Relaxed structures from a DFT study of Se on O's site in MoO3 (Pnma)

They can include metastable forms and reference structures, such as a clean host or a free molecule. Learned potentials proposed many of the starting structures, and made any amorphous part.

A periodic cell (Mo32O95Se, charge -1, net moment 1 μB), relaxed in HSE06 with forces of up to 0.35 eV/Å left:
128
Lattice="0 7.3568 -7.8071 0 -7.3568 -7.8071 -13.7642 0 0" pbc="T T T"
Mo -5.419 0.919 -13.983
O -3.778 0.919 -13.788
O -5.916 -0.923 -13.678
O -1.289 -0.917 -13.735
O -7.701 0.919 -13.634
O -9.854 -0.981 -13.516
O -12.742 0.92 -13.536
Mo -8.206 -0.935 -13.361
Mo -1.474 -0.919 -12.025
Mo -1.474 2.757 -12.025
O -5.601 -2.749 -11.784
O -3.111 -0.924 -11.829
O -5.616 0.92 -11.784
O -3.111 2.763 -11.829
O -0.959 -2.759 -11.724
O -12.931 -0.923 -11.694
O -0.973 0.919 -11.701
O -12.931 2.761 -11.692
O -10.766 -2.75 -11.573
O -8.024 -0.91 -11.627
O -10.774 0.918 -11.636
O -8.023 2.749 -11.627
Mo -12.404 -2.759 -11.394
Mo -12.407 0.919 -11.409
Mo -5.408 -2.745 -10.077
Mo -5.413 0.919 -10.075
Mo -5.408 4.584 -10.077
O -3.766 -2.745 -9.883
O -3.77 0.919 -9.893
O -3.766 4.583 -9.883
O -5.908 -4.59 -9.78
O -1.296 -4.579 -9.835
O -5.91 -0.912 -9.763
O -1.259 -0.918 -9.832
O -5.91 2.751 -9.762
O -1.259 2.756 -9.832
O -9.855 -4.541 -9.683
O -12.615 -2.761 -9.685
O -7.675 -2.74 -9.731
O -12.576 0.918 -9.69
O -7.711 0.919 -9.704
O -12.615 4.6 -9.685
O -7.674 4.579 -9.732
O -9.895 -0.927 -9.639
O -9.895 2.767 -9.639
Mo -8.208 -4.578 -9.512
Mo -8.253 -0.915 -9.471
Mo -8.252 2.754 -9.471
Mo -1.502 -4.576 -8.129
Mo -1.467 -0.908 -8.124
Mo -1.467 2.746 -8.124
Mo -1.501 6.415 -8.128
O -5.61 -6.438 -7.883
O -3.141 -4.56 -7.932
O -5.604 -2.754 -7.881
O -3.105 -0.889 -7.939
O -5.612 0.919 -7.879
O -3.105 2.728 -7.939
O -5.604 4.594 -7.881
O -3.14 6.399 -7.933
O -1.036 -6.437 -7.833
O -13.013 -4.57 -7.797
O -8.032 -4.579 -7.764
O -0.981 -2.74 -7.807
O -12.907 -0.92 -7.799
O -0.928 0.919 -7.813
O -12.907 2.759 -7.801
O -0.981 4.578 -7.807
O -13.012 6.408 -7.796
O -8.031 6.418 -7.763
Se -10.398 -6.436 -7.682
O -10.787 -2.814 -7.683
O -8.068 -0.928 -7.726
O -10.742 0.92 -7.678
O -8.068 2.768 -7.726
O -10.786 4.651 -7.683
Mo -12.423 -2.767 -7.486
Mo -12.38 0.92 -7.494
Mo -12.423 4.605 -7.486
Mo -12.558 -6.437 -7.447
Mo -5.414 -2.748 -6.174
Mo -5.417 0.919 -6.172
Mo -5.414 4.587 -6.174
O -3.772 -2.746 -5.977
O -3.776 0.919 -5.98
O -3.772 4.585 -5.977
O -5.916 -4.596 -5.872
O -1.288 -4.601 -5.928
O -5.914 -0.916 -5.867
O -1.257 -0.91 -5.931
O -1.256 2.749 -5.931
O -5.914 2.755 -5.868
O -12.612 -2.758 -5.772
O -7.68 -2.757 -5.812
O -12.578 0.92 -5.784
O -7.718 0.919 -5.818
O -12.612 4.595 -5.772
O -7.68 4.596 -5.811
O -9.854 -4.538 -5.708
O -9.907 -0.93 -5.713
O -9.907 2.769 -5.714
Mo -8.206 -4.583 -5.554
Mo -8.26 -0.916 -5.588
Mo -8.26 2.755 -5.588
Mo -1.467 -0.921 -4.223
Mo -1.467 2.759 -4.224
O -5.6 -2.77 -3.977
O -3.106 -0.919 -4.043
O -5.609 0.92 -3.978
O -3.106 2.758 -4.044
O -0.959 -2.76 -3.917
O -12.927 -0.922 -3.895
O -0.961 0.919 -3.909
O -12.927 2.76 -3.893
O -10.766 -2.768 -3.767
O -8.031 -0.927 -3.845
O -8.032 2.766 -3.844
O -10.773 0.919 -3.702
Mo -12.404 -2.76 -3.587
Mo -12.419 0.919 -3.574
Mo -5.42 0.919 -2.272
O -3.778 0.919 -2.073
O -5.908 -0.928 -1.974
O -1.295 -0.939 -2.028
O -9.854 -0.977 -1.874
O -12.684 0.918 -1.878
O -7.688 0.919 -1.924
Mo -8.207 -0.94 -1.704

A periodic cell (Mo32O95Se, charge +1, net moment 1 μB), relaxed in HSE06 with forces of up to 0.19 eV/Å left:
128
Lattice="0 7.3568 -7.8071 0 -7.3568 -7.8071 -13.7642 0 0" pbc="T T T"
Mo -5.421 0.92 -13.988
O -3.782 0.919 -13.8
O -5.948 -0.922 -13.677
O -1.276 -0.906 -13.749
O -7.72 0.92 -13.656
O -12.599 0.922 -13.611
O -9.853 -0.891 -13.543
Mo -8.205 -0.928 -13.323
Mo -1.456 -0.923 -12.034
Mo -1.456 2.763 -12.034
O -5.624 -2.748 -11.792
O -3.092 -0.916 -11.838
O -5.639 0.921 -11.791
O -3.093 2.756 -11.84
O -0.94 -2.757 -11.73
O -12.912 -0.908 -11.692
O -0.914 0.92 -11.736
O -12.912 2.748 -11.689
O -10.751 -2.742 -11.562
O -8.042 -0.915 -11.618
O -10.783 0.919 -11.6
O -8.041 2.754 -11.618
Mo -12.39 -2.755 -11.384
Mo -12.413 0.92 -11.335
Mo -5.415 -2.743 -10.086
Mo -5.425 0.92 -10.082
Mo -5.415 4.582 -10.086
O -3.776 -2.739 -9.903
O -3.786 0.92 -9.911
O -3.776 4.578 -9.904
O -5.934 -4.589 -9.783
O -1.298 -4.566 -9.834
O -7.728 -2.746 -9.764
O -5.945 -0.913 -9.767
O -1.25 -0.9 -9.835
O -1.251 2.74 -9.835
O -5.945 2.752 -9.765
O -7.728 4.585 -9.764
O -9.851 -4.621 -9.655
O -12.607 -2.75 -9.677
O -7.759 0.919 -9.736
O -12.607 4.592 -9.677
O -9.903 -0.924 -9.616
O -12.561 0.919 -9.63
O -9.903 2.763 -9.616
Mo -8.197 -4.58 -9.469
Mo -8.265 -0.915 -9.43
Mo -8.265 2.754 -9.43
Mo -1.516 -4.539 -8.133
Mo -1.474 -0.892 -8.129
Mo -1.474 2.731 -8.129
Mo -1.515 6.379 -8.133
O -3.113 -0.876 -7.955
O -3.113 2.716 -7.955
O -5.623 -6.438 -7.888
O -0.988 -6.437 -7.862
O -3.154 -4.566 -7.941
O -5.628 -2.754 -7.889
O -5.639 0.918 -7.888
O -5.628 4.595 -7.889
O -3.154 6.407 -7.943
O -13.036 -4.563 -7.8
O -8.019 -4.592 -7.758
O -0.989 -2.726 -7.806
O -12.891 -0.917 -7.777
O -0.918 0.92 -7.801
O -12.891 2.756 -7.779
O -0.989 4.566 -7.807
O -13.037 6.403 -7.798
O -8.018 6.431 -7.759
Se -10.395 -6.438 -7.7
O -10.784 -2.839 -7.676
O -8.065 -0.934 -7.721
O -8.064 2.773 -7.722
O -10.784 4.677 -7.676
O -10.729 0.92 -7.629
Mo -12.7 -6.437 -7.485
Mo -12.419 -2.753 -7.476
Mo -12.369 0.919 -7.453
Mo -12.42 4.592 -7.477
Mo -5.424 -2.747 -6.182
Mo -5.429 0.919 -6.181
Mo -5.424 4.587 -6.182
O -3.785 -2.743 -5.996
O -3.791 0.92 -6
O -3.785 4.584 -5.996
O -5.947 -4.596 -5.872
O -1.274 -4.61 -5.941
O -5.948 -0.917 -5.868
O -1.246 -0.902 -5.933
O -7.767 0.92 -5.857
O -1.245 2.742 -5.933
O -5.948 2.757 -5.87
O -12.603 -2.765 -5.765
O -7.732 -2.763 -5.845
O -12.604 4.603 -5.765
O -7.732 4.602 -5.845
O -9.853 -4.625 -5.735
O -9.909 -0.944 -5.706
O -12.583 0.921 -5.744
O -9.909 2.783 -5.706
Mo -8.205 -4.589 -5.516
Mo -8.267 -0.918 -5.546
Mo -8.267 2.757 -5.546
Mo -1.456 -0.914 -4.227
Mo -1.456 2.754 -4.228
O -3.095 -0.914 -4.054
O -3.095 2.754 -4.055
O -5.624 -2.772 -3.985
O -5.625 0.921 -3.987
O -0.94 -2.759 -3.922
O -12.897 -0.914 -3.873
O -0.935 0.92 -3.887
O -12.897 2.755 -3.871
O -10.751 -2.774 -3.754
O -8.033 -0.923 -3.842
O -10.741 0.92 -3.754
O -8.033 2.762 -3.842
Mo -12.39 -2.762 -3.576
Mo -12.379 0.92 -3.572
Mo -5.419 0.92 -2.281
O -3.78 0.92 -2.091
O -5.934 -0.928 -1.978
O -1.296 -0.95 -2.027
O -7.701 0.92 -1.954
O -9.85 -0.896 -1.847
O -12.559 0.919 -1.841
Mo -8.196 -0.937 -1.662

A periodic cell (Mo32O95Se, charge +6), relaxed in DD-RSH-CAM with forces of up to 0.13 eV/Å left:
128
Lattice="0 7.3568 -7.8071 0 -7.3568 -7.8071 -13.7642 0 0" pbc="T T T"
Mo -13.421 0.929 -14.541
Mo -5.512 0.927 -14.02
O -3.892 0.925 -13.819
O -6.057 -0.912 -13.709
O -9.828 -0.825 -13.607
O -0.925 -0.397 -13.626
O -7.726 0.927 -13.583
O -12.314 0.923 -13.292
Mo -8.233 -0.907 -13.241
O -0.868 -2.691 -11.852
O -2.933 -0.874 -11.935
Mo -1.32 -0.867 -11.902
O -2.933 2.719 -11.936
Mo -1.32 2.714 -11.899
O -5.722 -2.742 -11.77
O -5.691 0.928 -11.775
O -12.743 -0.897 -11.523
O -8.182 -0.941 -11.548
O -12.74 2.742 -11.522
O -8.18 2.795 -11.547
O -10.732 -2.841 -11.416
O -0.796 0.924 -11.425
Mo -12.353 -2.772 -11.312
O -10.592 0.92 -11.349
Mo -12.205 0.921 -11.203
Mo -5.445 -2.677 -10.101
Mo -5.499 0.927 -10.089
Mo -5.445 4.531 -10.1
O -3.821 -2.67 -9.997
O -3.821 4.521 -9.998
O -1.346 -4.477 -9.921
O -3.878 0.929 -9.905
O -6.078 -4.56 -9.791
O -1.192 -1.005 -9.819
O -6.045 -0.913 -9.785
O -6.048 2.768 -9.783
O -1.195 2.855 -9.82
O -9.899 -5.133 -9.686
O -7.933 -2.811 -9.735
O -7.853 0.927 -9.715
O -7.941 4.665 -9.734
O -12.668 -2.914 -9.645
O -12.668 4.761 -9.649
Mo -8.081 -4.581 -9.492
O -9.98 -0.898 -9.47
O -12.482 0.92 -9.493
O -9.983 2.748 -9.476
Mo -8.351 -0.878 -9.395
Mo -8.354 2.731 -9.395
Mo -1.561 6.372 -8.25
Mo -1.561 -4.52 -8.25
Mo -1.408 -0.915 -8.109
Mo -1.412 2.769 -8.109
O -1.277 -6.431 -7.992
O -3.158 -4.398 -7.993
O -3.018 -0.946 -7.955
O -3.022 2.799 -7.956
O -3.158 6.25 -7.993
O -5.69 -6.431 -7.909
O -5.682 -2.753 -7.927
O -5.737 0.927 -7.916
O -0.927 0.928 -7.89
O -5.683 4.608 -7.927
O -8.089 -4.644 -7.838
O -10.853 -3.005 -7.755
O -0.879 -2.819 -7.752
O -0.881 4.669 -7.753
O -10.851 4.866 -7.759
O -8.087 6.499 -7.838
O -12.821 -0.956 -7.732
O -8.053 -0.941 -7.732
O -12.82 2.811 -7.735
O -8.06 2.794 -7.732
O -13.002 -4.895 -7.631
O -13.006 6.742 -7.633
Mo -12.345 0.939 -7.549
O -10.734 0.935 -7.452
Mo -12.437 -2.805 -7.438
Mo -12.436 4.677 -7.441
Mo -5.535 -2.741 -6.223
Mo -5.532 0.927 -6.229
Mo -5.536 4.594 -6.223
O -3.911 0.926 -6.054
O -3.924 -2.756 -5.973
O -1.203 -0.911 -5.974
O -1.203 2.76 -5.976
O -3.924 4.609 -5.975
O -6.055 -4.591 -5.903
O -6.049 -0.91 -5.885
O -6.048 2.764 -5.887
O -0.922 -5.114 -5.82
O -9.828 -4.677 -5.797
O -7.758 -2.777 -5.826
O -9.897 -1.043 -5.81
O -12.811 0.924 -5.825
O -7.836 0.927 -5.833
O -9.899 2.897 -5.802
O -7.759 4.631 -5.827
O -12.505 4.695 -5.752
O -12.508 -2.842 -5.747
Mo -8.293 -0.927 -5.535
Mo -8.294 2.782 -5.534
Mo -8.233 -4.596 -5.434
Mo -1.449 -0.912 -4.285
Mo -1.448 2.76 -4.287
O -10.75 0.919 -4.23
O -3.063 -0.926 -4.141
O -3.062 2.776 -4.141
O -5.723 -2.761 -3.961
O -0.87 -2.82 -4.045
Mo -12.349 0.922 -4.003
O -5.641 0.928 -3.969
O -12.888 -0.876 -3.908
O -0.965 0.925 -3.93
O -12.888 2.726 -3.911
O -8.181 -0.916 -3.826
O -8.175 2.771 -3.826
O -10.73 -2.667 -3.611
Mo -12.351 -2.742 -3.509
Mo -5.469 0.927 -2.293
O -1.346 -1.031 -2.115
O -3.85 0.924 -2.064
O -6.081 -0.943 -1.985
O -12.116 0.93 -2.026
O -7.622 0.928 -1.979
O -9.9 -0.366 -1.875
Mo -8.082 -0.922 -1.685
Se -10.72 0.93 -1.141

A periodic cell (Mo32O95Se, charge +5, net moment 1 μB), relaxed in DD-RSH-CAM with forces of up to 0.10 eV/Å left:
128
Lattice="0 7.3568 -7.8071 0 -7.3568 -7.8071 -13.7642 0 0" pbc="T T T"
Mo -13.426 0.922 -14.573
Mo -5.506 0.917 -14.023
O -3.888 0.919 -13.82
O -6.047 -0.922 -13.713
O -9.821 -0.83 -13.609
O -0.941 -0.417 -13.644
O -7.718 0.917 -13.59
Mo -8.228 -0.917 -13.25
O -12.32 0.917 -13.316
O -0.88 -2.693 -11.85
O -2.929 -0.878 -11.927
Mo -1.312 -0.872 -11.917
O -2.927 2.712 -11.93
Mo -1.311 2.708 -11.915
O -5.721 -2.751 -11.777
O -5.688 0.917 -11.778
O -8.168 -0.952 -11.556
O -8.172 2.786 -11.556
O -12.761 -0.908 -11.532
O -12.761 2.743 -11.533
O -10.734 -2.856 -11.433
O -10.583 0.918 -11.375
O -0.799 0.918 -11.442
Mo -12.358 -2.789 -11.322
Mo -12.2 0.918 -11.247
Mo -5.45 -2.692 -10.105
Mo -5.496 0.917 -10.091
Mo -5.449 4.526 -10.104
O -3.828 -2.68 -9.996
O -3.827 4.514 -9.996
O -1.353 -4.483 -9.909
O -3.877 0.917 -9.905
O -6.077 -4.572 -9.798
O -1.181 -1.01 -9.821
O -6.044 -0.924 -9.788
O -6.044 2.758 -9.788
O -1.181 2.846 -9.822
O -9.89 -5.143 -9.69
O -7.921 -2.823 -9.743
O -7.855 0.916 -9.721
O -7.924 4.656 -9.742
O -12.66 -2.911 -9.644
O -12.661 4.747 -9.647
Mo -8.096 -4.595 -9.497
O -9.975 -0.92 -9.497
O -12.477 0.918 -9.539
O -9.976 2.753 -9.492
Mo -8.349 -0.893 -9.406
Mo -8.35 2.724 -9.406
Mo -1.577 -4.524 -8.24
Mo -1.571 6.362 -8.24
Mo -1.377 -0.921 -8.112
Mo -1.377 2.756 -8.112
O -1.305 -6.437 -7.984
O -3.179 -4.403 -7.994
O -3.172 6.24 -7.991
O -5.686 -6.439 -7.911
O -5.68 -2.763 -7.928
O -2.99 -0.948 -7.948
O -5.734 0.917 -7.919
O -0.901 0.919 -7.897
O -2.99 2.784 -7.948
O -5.68 4.597 -7.929
O -8.08 -4.654 -7.842
O -10.839 4.847 -7.751
O -8.084 6.49 -7.843
O -13.002 -4.92 -7.658
O -10.834 -2.999 -7.748
O -0.892 -2.836 -7.746
O -12.831 -1.012 -7.718
O -8.061 -0.953 -7.74
O -12.828 2.849 -7.718
O -8.057 2.787 -7.741
O -0.889 4.671 -7.747
O -13.013 6.757 -7.657
Mo -12.264 0.918 -7.64
O -10.658 0.916 -7.501
Mo -12.428 -2.808 -7.449
Mo -12.431 4.646 -7.447
Mo -5.53 -2.748 -6.224
Mo -5.527 0.917 -6.231
Mo -5.529 4.583 -6.225
O -3.907 0.918 -6.058
O -3.919 -2.762 -5.975
O -1.198 -0.912 -5.97
O -1.197 2.749 -5.971
O -3.918 4.596 -5.977
O -6.049 -4.6 -5.905
O -6.043 -0.919 -5.892
O -6.043 2.754 -5.891
O -0.936 -5.106 -5.839
O -9.821 -4.694 -5.807
O -12.518 -2.885 -5.752
O -7.756 -2.787 -5.836
O -9.898 -1.056 -5.804
O -12.781 0.919 -5.812
O -7.834 0.917 -5.845
O -9.897 2.893 -5.809
O -7.755 4.622 -5.837
O -12.517 4.72 -5.75
Mo -8.295 -0.936 -5.544
Mo -8.295 2.771 -5.544
Mo -8.228 -4.605 -5.444
Mo -1.426 -0.917 -4.283
Mo -1.427 2.754 -4.284
O -10.735 0.92 -4.235
O -3.045 -0.934 -4.125
Mo -12.351 0.918 -4.113
O -3.045 2.77 -4.127
O -5.722 -2.77 -3.968
O -0.881 -2.829 -4.044
O -5.639 0.917 -3.979
O -12.913 -0.914 -3.905
O -0.958 0.918 -3.926
O -12.914 2.749 -3.902
O -8.163 -0.926 -3.836
O -8.168 2.761 -3.836
O -10.734 -2.667 -3.626
Mo -12.358 -2.732 -3.516
Mo -5.469 0.918 -2.301
O -1.349 -1.036 -2.102
O -12.122 0.915 -2.05
O -3.853 0.917 -2.066
O -6.078 -0.949 -1.99
O -7.619 0.919 -1.985
O -9.887 -0.379 -1.89
Mo -8.094 -0.93 -1.691
Se -10.754 0.914 -1.17

A periodic cell (Mo32O95Se, charge +4), relaxed in DD-RSH-CAM with forces of up to 0.34 eV/Å left:
128
Lattice="0 7.3568 -7.8071 0 -7.3568 -7.8071 -13.7642 0 0" pbc="T T T"
O -9.759 -0.499 -14.168
Mo -5.461 0.987 -13.987
O -1.219 -0.943 -13.77
O -3.846 0.897 -13.767
O -12.513 0.865 -13.706
O -7.645 0.955 -13.67
O -6.098 -0.913 -13.625
Mo -8.087 -0.898 -13.411
Mo -1.372 -0.95 -12.059
Mo -1.373 2.743 -12.068
O -2.987 2.733 -11.865
O -5.696 -2.725 -11.817
O -2.986 -0.918 -11.841
O -8.33 -0.848 -11.781
O -0.831 0.898 -11.776
O -5.683 0.963 -11.783
O -0.869 -2.783 -11.735
O -12.9 -0.939 -11.678
O -12.875 2.726 -11.693
O -10.767 -2.732 -11.597
O -10.793 0.863 -11.626
O -8.125 2.763 -11.621
Mo -12.383 -2.775 -11.355
Mo -12.398 0.893 -11.313
Mo -5.463 -2.703 -10.121
Mo -5.498 0.943 -10.089
Mo -5.434 4.568 -10.095
O -3.848 -2.671 -9.956
O -3.885 0.924 -9.89
O -3.82 4.558 -9.932
O -1.244 -4.625 -9.763
O -5.942 -4.544 -9.796
O -7.79 -2.714 -9.788
O -6.054 -0.89 -9.823
O -1.191 -0.934 -9.834
O -1.212 2.706 -9.844
O -6.035 2.791 -9.761
O -7.899 4.651 -9.761
O -12.539 -2.785 -9.659
O -7.792 0.921 -9.726
O -12.587 4.558 -9.668
O -9.891 -0.903 -9.576
O -12.511 0.898 -9.631
O -9.928 2.705 -9.604
O -9.827 -4.758 -9.53
Mo -8.195 -4.549 -9.436
Mo -8.315 2.724 -9.412
Mo -8.279 -0.909 -9.345
Mo -1.419 2.692 -8.156
Mo -1.528 -4.525 -8.097
Mo -1.399 -0.924 -8.148
Mo -1.508 6.308 -8.108
O -3.149 -4.496 -7.973
O -3.018 -0.926 -7.968
O -3.038 2.708 -7.967
O -3.13 6.331 -7.959
O -5.625 -6.44 -7.865
O -5.654 -2.684 -7.897
O -5.716 0.92 -7.884
O -5.66 4.64 -7.871
O -0.927 -6.461 -7.811
O -12.739 -4.677 -7.791
O -7.935 -4.518 -7.767
O -0.881 -2.784 -7.814
O -12.858 -0.936 -7.768
O -0.876 0.887 -7.82
O -12.886 2.721 -7.771
O -0.924 4.543 -7.817
O -12.888 6.406 -7.803
O -7.736 6.397 -7.825
Se -10.107 -6.756 -7.672
O -10.71 -2.755 -7.654
O -8.095 -0.925 -7.668
O -8.116 2.788 -7.724
O -10.762 4.582 -7.674
O -10.733 0.913 -7.602
Mo -12.799 -6.476 -7.536
Mo -12.33 -2.734 -7.476
Mo -12.385 4.523 -7.472
Mo -12.354 0.896 -7.424
Mo -5.466 -2.693 -6.205
Mo -5.487 0.923 -6.198
Mo -5.456 4.564 -6.177
O -1.203 -4.635 -5.977
O -3.853 -2.692 -5.995
O -3.87 0.915 -6.036
O -3.844 4.581 -5.991
O -5.971 -4.548 -5.886
O -1.208 -0.933 -5.935
O -1.22 2.715 -5.931
O -6.023 2.782 -5.89
O -7.872 4.661 -5.857
O -9.804 -4.736 -5.838
O -12.54 -2.793 -5.795
O -7.776 -2.728 -5.777
O -6.026 -0.89 -5.836
O -7.808 0.918 -5.802
O -12.573 4.572 -5.788
O -9.923 -0.932 -5.733
O -12.566 0.895 -5.738
O -9.929 2.74 -5.687
Mo -8.2 -4.566 -5.504
Mo -8.322 -0.908 -5.475
Mo -8.313 2.732 -5.522
Mo -1.384 -0.932 -4.248
Mo -1.384 2.727 -4.244
O -5.664 -2.76 -3.968
O -3.001 -0.919 -4.034
O -5.628 0.963 -3.991
O -3.001 2.735 -4.022
O -0.874 -2.791 -3.94
O -0.864 0.897 -3.895
O -12.898 -0.941 -3.847
O -10.763 0.865 -3.77
O -12.877 2.727 -3.839
O -8.088 2.795 -3.84
O -10.759 -2.743 -3.728
O -8.247 -0.878 -3.747
Mo -12.384 -2.787 -3.547
Mo -12.376 0.891 -3.548
Mo -5.455 0.982 -2.306
O -3.844 0.898 -2.068
O -1.255 -0.955 -1.971
O -6.044 -0.918 -2.033
O -7.634 0.953 -1.934
O -12.495 0.878 -1.819
Mo -8.046 -0.912 -1.649
O -9.814 -0.396 -1.274

A periodic cell (Mo32O95Se, charge +3, net moment 1 μB), relaxed in DD-RSH-CAM with forces of up to 0.33 eV/Å left:
128
Lattice="0 7.3568 -7.8071 0 -7.3568 -7.8071 -13.7642 0 0" pbc="T T T"
O -9.735 -0.508 -14.162
Mo -5.447 0.985 -13.985
O -1.228 -0.943 -13.755
O -12.455 0.887 -13.697
O -3.839 0.894 -13.747
O -7.634 0.954 -13.67
O -6.085 -0.914 -13.623
Mo -8.075 -0.899 -13.407
Mo -1.383 -0.943 -12.056
Mo -1.388 2.748 -12.059
O -3.008 2.743 -11.856
O -5.675 -2.728 -11.811
O -3.002 -0.924 -11.839
O -8.315 -0.849 -11.774
O -0.844 0.902 -11.775
O -5.687 0.961 -11.78
O -0.874 -2.781 -11.741
O -12.903 -0.927 -11.703
O -12.878 2.725 -11.701
O -10.759 -2.723 -11.603
O -10.782 0.865 -11.601
O -8.101 2.76 -11.616
Mo -12.383 -2.766 -11.377
Mo -12.398 0.897 -11.329
Mo -5.448 -2.707 -10.113
Mo -5.486 0.94 -10.087
Mo -5.421 4.567 -10.09
O -3.835 -2.686 -9.937
O -3.873 0.922 -9.905
O -3.808 4.57 -9.914
O -1.247 -4.597 -9.812
O -5.932 -4.546 -9.791
O -7.776 -2.717 -9.788
O -6.038 -0.893 -9.819
O -1.209 -0.918 -9.841
O -1.23 2.7 -9.842
O -6.017 2.788 -9.757
O -7.877 4.646 -9.765
O -12.553 -2.748 -9.691
O -7.788 0.917 -9.722
O -12.604 4.536 -9.691
O -9.884 -0.917 -9.566
O -12.538 0.895 -9.649
O -9.918 2.711 -9.601
O -9.816 -4.755 -9.544
Mo -8.187 -4.553 -9.435
Mo -8.305 2.723 -9.414
Mo -8.272 -0.915 -9.345
Mo -1.42 -0.914 -8.154
Mo -1.436 2.692 -8.154
Mo -1.45 -4.538 -8.131
Mo -1.468 6.326 -8.129
O -3.043 -0.886 -7.969
O -3.06 2.679 -7.962
O -5.603 -6.443 -7.867
O -3.073 -4.575 -7.931
O -5.65 -2.687 -7.895
O -5.7 0.916 -7.882
O -5.654 4.639 -7.87
O -3.091 6.393 -7.923
O -0.912 -6.461 -7.835
O -12.964 -4.565 -7.808
O -7.937 -4.518 -7.762
O -0.942 -2.744 -7.817
O -12.89 -0.941 -7.769
O -0.882 0.891 -7.813
O -12.909 2.718 -7.777
O -0.975 4.522 -7.818
O -13.014 6.319 -7.816
O -7.721 6.392 -7.825
Se -10.111 -6.768 -7.671
O -10.767 -2.829 -7.665
O -8.08 -0.931 -7.667
O -8.101 2.789 -7.724
O -10.794 4.616 -7.689
O -10.762 0.905 -7.619
Mo -12.747 -6.5 -7.527
Mo -12.39 -2.78 -7.458
Mo -12.418 4.536 -7.469
Mo -12.386 0.884 -7.428
Mo -5.45 -2.696 -6.203
Mo -5.478 0.92 -6.194
Mo -5.445 4.564 -6.176
O -3.838 -2.69 -6.005
O -3.864 0.914 -6.021
O -3.835 4.58 -5.997
O -1.218 -4.622 -5.949
O -5.956 -4.549 -5.886
O -1.219 -0.918 -5.927
O -1.222 2.709 -5.926
O -6.011 2.78 -5.889
O -7.848 4.658 -5.853
O -9.795 -4.728 -5.816
O -12.562 -2.771 -5.762
O -7.763 -2.731 -5.773
O -6.015 -0.894 -5.833
O -7.802 0.916 -5.807
O -12.582 4.551 -5.776
O -9.914 -0.944 -5.742
O -12.581 0.894 -5.74
O -9.918 2.749 -5.695
Mo -8.191 -4.568 -5.501
Mo -8.316 -0.911 -5.479
Mo -8.303 2.732 -5.526
Mo -1.393 -0.929 -4.241
Mo -1.391 2.733 -4.239
O -5.643 -2.763 -3.965
O -3.015 -0.915 -4.038
O -5.632 0.963 -3.988
O -3.013 2.74 -4.032
O -0.884 -2.78 -3.934
O -0.869 0.902 -3.884
O -12.9 -0.927 -3.832
O -8.237 -0.878 -3.75
O -10.761 0.867 -3.798
O -12.872 2.723 -3.832
O -8.078 2.791 -3.842
O -10.755 -2.738 -3.722
Mo -12.386 -2.784 -3.564
Mo -12.373 0.897 -3.542
Mo -5.441 0.981 -2.303
O -3.83 0.902 -2.084
O -1.272 -0.967 -2.002
O -6.031 -0.919 -2.032
O -7.624 0.952 -1.93
O -12.443 0.886 -1.809
Mo -8.035 -0.915 -1.648
O -9.791 -0.399 -1.278
